According to vdW-DF2, zinc-blende InSb (F-43m) has a calculated band gap of 0.00 eV. When it is measured, the band gap is 0.24 eV (zinc blende).
At the r2SCANh level, rhombohedral BiFeO3 (No. 161) shows a calculated band gap of 3.17 eV.